Computed values

At the PET-OMat-S (machine-learned potential) level, Sc4Sb2AsTe (space group Cmmm, no. 65) (fixed Sc4Bi2AsTe cell) (remark: without LO-TO splitting) shows a highest phonon wavenumber at q = 0 (without LO–TO splitting) of 230 cm^-1.
At the SCAN level, BaCaZnBi2 (space group Cmc2_1, no. 36) shows a calculated bandgap energy of 0.16 eV.
According to B3LYP, RbVI3 (space group P6_3/mmc, no. 194) (fixed CsVI3 cell) has a calculated bandgap energy of 3.63 eV.
At the DFT-r2SCAN level, B20 PtAl (space group P213) shows a frequency of the lowest Γ-point optical mode (negative values denote imaginary frequencies) of 98.22 cm^-1.
At the SevenNet-l3i5 (machine-learned potential) level, Hf2MnRh (space group P4/mmm, no. 123) (-0.8% uniaxial deformation along [110]) shows a frequency of the lowest Γ-point optical mode (negative values denote imaginary frequencies) of 28.18 cm^-1.
According to HISS, HgSc4As4S (space group R3m, no. 160) has a calculated minimum direct energy gap of 2.612 eV and a directional harmonic mean hole mass ⟨1/m_h*⟩⁻¹ of 2.355 m_e.
According to DFT-PBEsol, Sr2AgCu (space group R3m, no. 160) has a stiffness matrix element C33 of 26.90 GPa, a stiffness matrix element C44 of 7.22 GPa, an unscreened plasma energy averaged over polarisation directions of 3.883 eV, an ω_p (basal plane) of 3.877 eV, an orientationally averaged ρλ figure of merit of 19.82 10⁻¹⁶ Ω m² and a (ρλ)_ab of 19.78 10⁻¹⁶ Ω m².
According to DFT-r2SCAN, Ba2SrInO (space group P4/mmm, no. 123) has a volume per atom of 31.7 Å³/atom.
According to Stillinger-Weber (force field), Zn4S3Te (space group I-42m) has a bulk modulus K of 85 GPa.
At the HISS level, HgCd2S2Te (space group P3m1, no. 156) shows a calculated bandgap energy of 0.45 eV.
According to HSE06+BSE, BeZn3Te2S2 (space group C2, no. 5) has a BSE refractive index at 589 nm of 2.932.
According to WC, YTlSSe (space group P-6m2) (-1.2% uniaxial strain along [0001]) has a calculated bandgap energy of 1.06 eV.
According to DFT-PBEsol, Sc2Cu2Zn (space group Immm, no. 71) has a formation energy from the elements of -0.28 eV/atom.
At the DFT-PBEsol level, Li5PO (space group P4/mmm, no. 123) shows a directional harmonic mean hole mass ⟨1/m_h*⟩⁻¹ of 0.377 m_e.
According to DFT-PBEsol, CaSiO2S (space group P4mm, no. 99) (remark: doubtful) has a directional harmonic mean hole mass ⟨1/m_h*⟩⁻¹ of 1.274 m_e.
At the DFT-PBEsol level, PdAu4Sn (space group C2/m, no. 12) (+2.25% (010) biaxial strain, out-of-plane dimension fixed) (remark: without LO-TO splitting) shows a highest phonon wavenumber at q = 0 (without LO–TO splitting) of 130 cm^-1.
According to AM05, ordered In0.5Ga0.5As0.5Sb0.5 (space group Pmn2_1, no. 31) (remark: doubtful: it includes the strain energy of another functional's geometry) has a formation energy from the elements of -0.17 eV/atom.
According to B1WC, sodium aurate (space group C2/m, no. 12) has a calculated bandgap energy of 2.76 eV.
According to DFT-HSE06, SnCdSe2 (space group P-4m2, no. 115) has a formation energy from the elements of -0.42 eV/atom.
At the DFT (LDA) level, Au3Al (space group P-6m2, no. 187) shows a DOS within ~0.2 eV of E_F of 0.208 states/eV per atom and a mean magnitude of the group velocity on the Fermi surface of 8.741 10⁵ m/s.
At the EAM (force field) level, Ti2MoNi (space group P4/mmm, no. 123) shows an arithmetic mean of the Voigt and Reuss shear moduli of 59.97 GPa, a Young's modulus (Voigt–Reuss–Hill average) of 157.4 GPa, a stiffness matrix element C11 of 199.7 GPa, a stiffness matrix element C12 of 112.6 GPa, a stiffness matrix element C13 of 117.7 GPa and a stiffness matrix element C33 of 165.0 GPa.
According to DFT-HSE06, ZnTe (space group P6422) (+2.4% biaxial strain in the (11-20) plane, other dimensions held) has a calculated minimum direct energy gap of 1.119 eV, a strain-induced change in total energy of 11.26 meV per atom and an avg. in-plane stress (+ = tension) of 2.727 GPa. In the lab, unstrained ZnTe (zinc blende, F-43m) shows a band gap of 2.25 eV.
At the PET-OMat-S (machine-learned potential) level, Mg2AgInSe4 (space group I-42m) (+1.5% biaxial strain in the (100) plane) (remark: without LO-TO splitting) shows a highest phonon wavenumber at q = 0 (without LO–TO splitting) of 264 cm^-1.
According to HSEsol, LaPdZn2Al (space group Imm2) has a bulk modulus K of 87 GPa.
According to DFT (LDA), TiNb (space group Fd-3m, no. 227) has a DOS within ~0.2 eV of E_F of 1.907 states/eV per atom and a mean magnitude of the group velocity on the Fermi surface of 3.492 10⁵ m/s.
At the DFT-PBEsol level, Pd2CuZn (space group Cmmm, no. 65) shows a volume per atom of 13.3 Å³/atom.
At the optPBE-vdW level, PbZnS2 (space group Pmn2_1, no. 31) shows a calculated bandgap energy of 1.46 eV.
According to GW (G0W0 from r2SCAN), Sr2CAs2BrI (space group Cm) has a calculated bandgap energy of 2.42 eV.
According to MGGAC, ordered MgPbS0.5Se1.5 (space group P3m1, no. 156) (fixed Mg2Hg2SSe3 cell) has a calculated minimum direct energy gap of 1.373 eV.
At the DFT-HSE06 level, ordered Ga0.25Al0.75N (space group P3m1, no. 156) shows a calculated bandgap energy of 4.73 eV. In the lab, Ga0.25Al0.75N (alloy, wurtzite, P63mc) shows a band gap of 5.25 eV (film, 300 K, deep-UV photoluminescence).
At the r2SCAN+SOC level, NaScCdCl6 (space group P3) shows a volume per atom of 21.9 Å³/atom.
At the DFT-r2SCAN level, ScPt2Sn (space group P4/mmm, no. 123) shows a formation energy from the elements of -0.88 eV/atom.